{"compound": "In4Se3S", "space_group": "P3m1, No. 156", "system": "-0.75% biaxial strain parallel to (0001)", "method": "PBE+D3(BJ)", "conduction-band effective mass [mₑ]": 0.10}
{"compound": "PbCaHf2O6", "space_group": "P4/mmm, No. 123", "system": "at a pressure of 6 GPa", "method": "DFT-PBEsol", "ΔV/V [%]": -3.075}
{"compound": "Al3P2Sb", "space_group": "P3m1", "method": "DFT-r2SCAN", "Debye temperature derived from elastic moduli [K]": 430.8}
{"compound": "Sn7Si9", "space_group": "R3m, No. 160", "system": "(0001)-plane biaxial strain: -4.5%, cell clamped out of plane", "method": "DFT (LDA)", "E_strain [meV/atom]": 55.79, "mean in-plane stress (negative in compression) [GPa]": -8.522}
{"compound": "NbS2Cl2", "system": "2D sheet, cell parameters taken from NbS2Br2", "method": "HSE06@PBE", "CBM depth below vacuum [eV]": 3.50}
{"compound": "Hf2CN", "space_group": "R-3m", "method": "DFT-PBE", "density of states N(E) averaged over approximately EF ± 0.2 eV [states/eV per atom]": 0.215, "⟨vF⟩ [10⁵ m/s]": 9.209}
{"compound": "MgCdTe2", "space_group": "R3m, No. 160", "method": "BLYP", "lowest optical phonon frequency at Γ (imaginary shown as negative) [1/cm]": 42.86}
{"compound": "barium sulphite", "space_group": "P21/m, No. 11", "system": "cell parameters taken from PbSO3", "method": "DFT-PBEsol", "total (electronic + ionic) dielectric constant": 7.6}
{"compound": "PbTiO4", "space_group": "Cmmm, No. 65", "system": "-1.2% biaxial strain parallel to (001)", "method": "DFT-PBEsol", "conduction-band effective mass [mₑ]": 0.30}
{"compound": "NbTi3C4", "space_group": "Pmmm, No. 47", "system": "(001)-plane biaxial strain: +2.4%, cell clamped out of plane", "method": "DFT-PBEsol", "remark": "doubtful: the k-mesh, or the interpolation on it, may be too coarse", "density of states N(E) averaged over approximately EF ± 0.2 eV [states/eV per atom]": 0.258}
{"compound": "α-quartz germanium oxide", "method": "MACE-MPA-0 (machine-learned potential)", "lowest optical phonon frequency at Γ (imaginary shown as negative) [1/cm]": 103.7}
{"compound": "Te3MoO12", "space_group": "Im-3m, No. 229", "method": "SCAN", "remark": "doubtful: it includes the strain energy of another functional's geometry", "formation energy [eV per atom]": -1.16}
{"compound": "NiHfO3", "space_group": "R-3, No. 148", "method": "DFT-PBE", "remark": "doubtful", "hole effective mass mh* harmonically averaged over directions [mₑ]": 5.516}
{"compound": "GeSi3O8", "space_group": "C2, No. 5", "system": "at a pressure of 9 GPa", "method": "DFT-PBEsol", "atomic volume [Å³/atom]": 11.0}
{"compound": "In3PAsSb", "space_group": "Cm, No. 8", "method": "PBE+D3(BJ)", "formation energy [eV per atom]": -0.10}
{"compound": "titanium orthosilicate", "space_group": "P63mc, No. 186", "method": "DFT-PBE", "remark": "doubtful", "lattice constant c [angstrom]": 9.171, "average of the 4 shortest interatomic distances from the Ti site [angstrom]": 1.810}
{"compound": "InAlSb2", "space_group": "I-42d, No. 122", "system": "+2% biaxial strain parallel to (001)", "method": "DFT-PBEsol", "remark": "without LO-TO splitting", "highest phonon wavenumber at q = 0 (without LO–TO splitting) [1/cm]": 298}
{"compound": "FePt2Co", "space_group": "Pmmm, No. 47", "method": "DFT (LDA)", "magnetization M [μ_B/atom]": 1.40}
{"compound": "CoNi3Ge2Si2", "space_group": "Pm, No. 6", "system": "cell parameters taken from PdNi3Ge2Si2", "method": "DFT-PBEsol", "mean distance to the closest neighbouring atom [angstrom]": 2.322, "average of the 10 shortest interatomic distances from the Co site [angstrom]": 2.538}
{"compound": "AlB3P4", "space_group": "Imm2, No. 44", "method": "PBE+D3(BJ)", "formation energy [eV per atom]": 0.25}
{"compound": "GeSi5N8", "space_group": "I-4, No. 82", "system": "+4.5% biaxial strain parallel to (100)", "method": "PET-OMat-S (machine-learned potential)", "E_strain [meV/atom]": 44.97, "mean in-plane stress (negative in compression) [GPa]": 15.77}
{"compound": "Ta2GeTe", "space_group": "Imm2, No. 44", "method": "DFT-PBE", "density of states N(E) averaged over approximately EF ± 0.2 eV [states/eV per atom]": 0.248, "⟨vF⟩ [10⁵ m/s]": 3.777}
{"compound": "LaIr3Si2", "space_group": "P6/mmm", "method": "DFT-PBEsol", "remark": "without LO-TO splitting", "highest phonon wavenumber at q = 0 (without LO–TO splitting) [1/cm]": 437}
{"compound": "4H-stannic selenide", "measured": "SnSe2 (phase not stated): smallest direct gap = 1.97 eV (single crystal, 77 K, allowed direct transitions, n-type, optical absorption)", "method": "GW (G₀W₀@PBE)", "calculated Eg (direct) [eV]": 0.980}
{"compound": "thallium gallium ditelluride", "space_group": "I4/mcm, No. 140", "method": "DFT-PBEsol", "formation energy [eV per atom]": -0.33}
{"compound": "In2PSb", "space_group": "R3m, No. 160", "system": "+0.8% biaxial strain parallel to (11-20)", "method": "DFT-PBEsol", "unit-cell parameter a [angstrom]": 4.399, "lattice constant c [angstrom]": 21.75, "volumetric mass density [g/cm3]": 5.263, "mean distance to the closest neighbouring atom [angstrom]": 2.627, "distance from phosphorus to the closest atom in its first coordination shell [angstrom]": 2.556, "distance from phosphorus to the furthest atom in its first coordination sphere [angstrom]": 2.650}
{"compound": "Nb2WMoSi8", "space_group": "Cmm2, No. 35", "method": "PET-OMAD-S (machine-learned potential)", "modulus of rigidity (Hill average) [GPa]": 132.7, "Hill-averaged Young's modulus [GPa]": 320.2, "Poisson's ratio from the Hill-averaged bulk and shear moduli": 0.206, "longitudinal sound speed in the polycrystalline material [km s⁻¹]": 7.214, "polycrystalline transverse sound velocity [km s⁻¹]": 4.389, "Debye temperature derived from elastic moduli [K]": 600.9}
{"compound": "La2RuAlO6", "space_group": "P4/mmm, No. 123", "system": "at a pressure of 12 GPa", "method": "DFT-PBEsol", "atomic volume [Å³/atom]": 10.9}
{"compound": "cubic indium digermanate", "measured": "In2Ge2O7 (C2/m): volume = 12.54 Å³/atom (diffraction)", "method": "DFT-PBE", "atomic volume [Å³/atom]": 11.0}
{"compound": "TaPt2S4Se2", "space_group": "P-3m1", "method": "DFT (LDA)", "density of states N(E) averaged over approximately EF ± 0.2 eV [states/eV per atom]": 0.338}
{"compound": "Cu3Al2", "space_group": "C2/m, No. 12", "system": "(001)-plane biaxial strain: +1.5%, cell clamped out of plane", "measured": "unstrained Cu3Al2 (δ): band gap = 0 eV (metallic, no gap)", "method": "DFT-PBEsol", "calculated VBM–CBM gap [eV]": 0.00}
{"compound": "zincite (zinc monoxide)", "system": "+1.8% shear deformation between [0001] and [11-20]", "method": "rigid-ion Morse (force field)", "E_strain [meV/atom]": 0.508, "τ [GPa]": 0.787}